HSE06 predicts that wolfram (Pm$\bar{3}$n, cubic) ((001) biaxial strain, ε = +0.75%) has a V/N of 16.2 Å³ per atom. In the lab, unstrained W (Pm-3n) shows a volume of 16.42 Å³/atom (diffraction).
LDA predicts that Pb4GeSn3 (Amm2) (-2.4% biaxial strain in the (010) plane) has a V/N of 34.6 Å³ per atom.
rVV10 gives Ti$_2$TaGe (titanium tantalum germanide) (Fm$\bar{3}$m, cubic) a formation enthalpy of -0.21 eV per atom.
r²SCAN predicts that Hg$_3$ZnSTe$_3$ (R3m, rhombohedral) has a formation enthalpy of -0.29 eV per atom.